DFT results

When Mo0.5W0.5Se2 (monolayer, P63/mmc) is measured, the optical gap is 1.57 eV (monolayer, 300 K, photoluminescence). When WMoSe4 in P-6m2 is calculated with HSE06@PBE, the calculated band gap is 1.32 eV.

When Ca2TiZrO6 in P4/mmm (external pressure of 2 GPa) is calculated with mBJ, the calculated band gap is 3.44 eV.

When Rb5SeCl3 in P-62m is calculated with HSE06@PBE, the calculated band gap is 1.63 eV.

When Rb2LiBiCl6 in P4/mmm (keeping the Cs2LiBiCl6 lattice) is calculated with HSE06@PBE, the calculated band gap is 2.08 eV.

Experiment gives unstrained Ta2O5 (Amm2) a band gap of 4.0 eV (powder, diffuse reflectance). When B-tantalum pentoxide (+2.4% (001) biaxial strain, out-of-plane dimension fixed) is calculated with PBEsol, the calculated band gap is 2.87 eV.

Measurements on ZnTe (P63mc) find a band gap of 2.3 eV (nanostructure, micro-photoluminescence of single nanowires at room temperature). When wurtzite ZnTe in P63mc is calculated with GLLB-SC, the calculated band gap is 2.12 eV.

When MgHgS2 in R3m (biaxially strained by +1.5% in the (0001) plane) is calculated with HSE06@PBE, the calculated band gap is 1.62 eV.

When GaAl2As3 in P3m1 (keeping the GaAl2P3 lattice) is calculated with PBEsol+D3(BJ), the calculated band gap is 1.04 eV.

In experiments on unstrained AlP (adamantine, F-43m), the band gap is 2.41 eV (300 K). When B3 aluminum phosphide (+2.25% (001) biaxial strain, out-of-plane dimension fixed) is calculated with GW (G₀W₀@PBEsol), the calculated band gap is 2.22 eV.

When Al4Se3S in P3m1 is calculated with r²SCAN+D3(BJ), the calculated band gap is 1.59 eV.

When PbAs2S4 in Pnma (biaxially strained by +1.5% in the (010) plane) is calculated with PBEsol0, the calculated band gap is 2.13 eV.

When Ba0.5Sr0.5TiO3 (alloy, Pm-3m) is measured, the optical gap is 3.2 eV (film, spin-coated at 8000 rpm on Si, annealed at 850 C, Tauc plot from reflectance). We ran PBE0 on BST50 (BaSrTi2O6) in Fm-3m and found that its calculated band gap is 3.95 eV.

We ran PBEsol on MoCoNi2 in Pmmm (keeping the MnCoNi2 lattice) and found that its calculated band gap is 0.00 eV.

We ran GW (G₀W₀@PBE) on GaAlNP in Cm and found that its calculated band gap is 0.95 eV.

We ran GW (G₀W₀@PBE) on bismuth oxyselenide (Bi2O2Se) in I4/mmm and found that its calculated band gap is 0.94 eV.

We ran PBE0@PBE on Y2InGaO6 in R3 (at 16 GPa) and found that its calculated band gap is 5.55 eV.